Calculated properties

[HSE] ordered Ge0.75Si0.25O2 (space group No. 12): calculated band gap = 3.80 eV
[AM05] Hf2S (space group P63/mmc), -2.4% biaxial strain in the (0001) plane, other dimensions held: calculated band gap = 0.00 eV
[PBE+D3(BJ)] ordered In0.25Ga0.75Te0.25Se0.75 (space group No. 156), ε_[11-20] = +1%, uniaxial (remark: without LO-TO splitting): top optical phonon = 287 cm⁻¹
[DFT-LDA] Ag2 Au1 Co1 (space group No. 25), ferromagnetic (001) planes stacked antiferromagnetically: density of states within about 0.4 eV of the Fermi level = 0.952 states/eV per atom, largest spin moment on one atom = 1.670 μB
[MACE-MPA-0 (machine-learned potential)] ordered Hg0.75Cd0.25S0.5Te0.5 (space group No. 123), under 6 GPa pressure: volume = 23.5 Å³ per atom
[GGA-PBE] Bi1 Na1 S2 (space group No. 166), ε_biax = +2.25% in the (0001) plane: energy relative to the unstrained cell = 6.688 meV/atom, mean in-plane stress, positive in tension = 1.948 GPa
[GGA-PBEsol] ordered K0.5Na0.5Ta0.5Nb0.5O3 (space group No. 47), ε_biax = -0.8% in the (100) plane: volume = 12.3 Å³ per atom
[DFT-LDA] ordered Cd0.5Zn0.5O (space group No. 156) (remark: without LO-TO splitting): top optical phonon = 561 cm⁻¹
[LAK] Ba1 Cr1 Sb2 (space group No. 139): density of states within about 0.2 eV of the Fermi level = 0.644 states/eV per atom, largest spin moment on one atom = 3.723 μB
[GGA-PBEsol] B1 Co1 Ni1 (space group No. 46), ε_biax = +0.8% in the (001) plane: net moment = 0.12 μB per atom
[GGA-PBE] In1 S1, 2D sheet, uniaxial strain εyy = -0.8%, y in-plane and ⊥ shortest lattice vector: mean distance to the nearest neighbour = 2.541 Å, height between the outermost atoms = 5.192 Å, shortest distance from S to its first shell of neighbours = 2.541 Å, longest distance from S to its first shell of neighbours = 2.545 Å, transverse strain in the plane = 0.235 %
[GGA-PBEsol] ordered Sc0.5In0.5N (space group No. 166): energy of formation = -0.93 eV per atom
[r2SCAN+D3(BJ)] Mo3 S7 Ta1 Te1 (space group No. 8), ε_biax = -1.5% in the (100) plane: lattice constant a = 25.81 Å, lattice constant b = 3.209 Å, lattice constant c = 5.548 Å, density = 6.072 g/cm³, mean distance to the nearest neighbour = 2.427 Å, shortest distance from S to its first shell of neighbours = 2.386 Å
[PET-MAD-S 1.6 (machine-learned potential)] C3 Mo1 Si2 (space group No. 156): elastic constant C44 = 101.0 GPa, Poisson's ratio (Hill average) = 0.248, longitudinal speed of sound in a polycrystal = 9.007 km/s, transverse speed of sound in a polycrystal = 5.212 km/s, elastic Debye temperature = 771.6 K
[GGA-PBEsol] Co2 Si2 Y1 (space group No. 139), in the YCo2Ge2 lattice: mean distance to the nearest neighbour = 2.439 Å, mean distance from the Si site to its 5 nearest neighbours = 2.354 Å
[DFT-LDA] Ti (space group Fm-3m), +3% biaxial strain in the (110) plane: density of states within about 0.2 eV of the Fermi level = 1.833 states/eV per atom, mean Fermi velocity = 3.234 10⁵ m/s
[vdW-DF-cx] K2NiF4-type Ca2SiO4, ε_biax = +1% in the (110) plane: mean electron mass = 0.63 electron masses
[PBE+D3(BJ)] 2H-ZnS: calculated band gap = 2.07 eV [measured: band gap = 3.91 eV (2H, 2 K, gap at Gamma)]
[r²SCAN] Hf2SiGeO8 (space group Imm2): volume = 10.5 Å³ per atom
[DFT-LDA] Ag1 Al4 Co1 Ru2 (space group No. 166): density of states within about 0.2 eV of the Fermi level = 0.387 states/eV per atom
[r2SCAN+D3(BJ)] Se (space group No. 152), ε_[0001] = +1.5%, uniaxial (remark: doubtful: it relaxed to a cell whose proportions differ from the given one's by over 8%): volume = 26.9 Å³ per atom [measured: unstrained Se (P3221): volume = 27.10 Å³/atom (diffraction)]
[DFT-LDA] ordered MoS0.5Te1.5 (space group No. 164) (remark: doubtful: the gap is so narrow that the bands may be crossed or inverted): calculated band gap = 0.02 eV
[PET-OMat-S (machine-learned potential)] Al1 B4 P5 (space group No. 8): shear modulus (Hill average) = 103.2 GPa, Young's modulus (Hill average) = 243.5 GPa, Poisson's ratio (Hill average) = 0.180, Vickers hardness (empirical estimate) = 15.58 GPa, longitudinal speed of sound in a polycrystal = 9.701 km/s, transverse speed of sound in a polycrystal = 6.062 km/s
[GGA-PBE] Ag1 Fe1 In1 Pd1 (space group No. 216), under 4 GPa pressure: net moment = 0.77 μB per atom